Calculated properties

GGA-PBEsol run on monoclinic Mg₂NaInSe₄ (space group Cm, monoclinic) (remark: doubtful) finished: hole mass (harmonic mean over directions) = 1.125 m_e
GGA-PBEsol run on hexagonal W₂N (space group P6₃/mmc, hexagonal), +1.5% biaxial strain in the (10-10) plane finished: lowest optical phonon at the zone centre (negative if imaginary) = 54.74 cm⁻¹
optB88-vdW+SOC run on L12-ordered CrPt₃ finished: density of states within about 0.2 eV of the Fermi level = 1.216 states/eV per atom, largest spin moment on one atom = 2.688 μB, largest orbital moment on one atom, in size = 0.148 μB; vs lab value: ordered moment 2.88 μB (for Cr, polarized neutron diffraction)
GGA-PBEsol run on trigonal Li₆OTe₂ (space group P3̄m1, trigonal) finished: hole mass (harmonic mean over directions) = 0.433 m_e, shear modulus (Hill average) = 22.36 GPa, Young's modulus (Hill average) = 55.63 GPa, elastic constant C11 = 74.16 GPa, elastic constant C12 = 23.44 GPa